Computed values

Compound, Symmetry, System, Functional, Remark, Result, measured
hafnium zirconium nitride Hf5ZrN6, "C2/m, #12", "(100) facet, 20.3 Å thick", PBEsol, -, electronic density of states near the Fermi level (within about 0.2 eV) 0.314 states/eV per atom, -
CaFCl, "P6_3/mmc, #194", -, SevenNet-l3i5 (machine-learned potential), -, volume 18.7 Å3/atom, CaFCl (P4/nmm): volume 17.23 Å³/atom (diffraction)
21R-SiC, -, "Ga_{Si} defect (site 1 of 7), x_Ga = 14.3%", PBEsol, doubtful, M_tot per cell 0.133 μB; maximum site-projected spin moment 0.054 μB, -
beta-InGaO3, -, -, PBEsol, -, heat of formation -1.82 eV per atom, -
WSSe, P-3m1, "sheet, 2 layers", HSE06@PBE, -, valence band maximum below the vacuum level 4.69 eV, -
manganese cobalt sulfide MnCoS2, "R-3m, #166", "(11-20) facet, 6.8 Å thick", PET-OMat-S (machine-learned potential), -, surface energy per unit area 0.66 J/m2, -
ordered GaAs0.2Sb0.8 (100), "Imm2, #44", 8.7 Å thick, MACE-MPA-0 (machine-learned potential), -, surface energy per unit area 0.42 J/m2, -
ordered Sn0.625Ge0.375, "P-43m, #215", "Al_{Ge} defect, substituted fraction x = 1/12", PET-OMAD-S (machine-learned potential), -, substitution energy 0.31 eV, -
cadmium tin oxide CdSnO3, "C2/m, #12", "(100) facet, 11.6 Å thick", PBE, -, valence band maximum below the vacuum level 6.89 eV, -
InScNP (11-20), "R3m, #160", 3.8 Å thick, PBEsol, -, surface energy per unit area 0.52 J/m2, -
SnO, Pmn21, "sheet, 3 layers", rev-vdW-DF2, -, electron affinity (EA) 3.36 eV, "SnO (P4/nmm): electron affinity 3.8 eV (printed film about 4 nm thick, UPS)"
Bi2Sb4Se9, -, isolated sheet, PBE+D3(BJ), -, theoretical band-gap energy 0.60 eV, -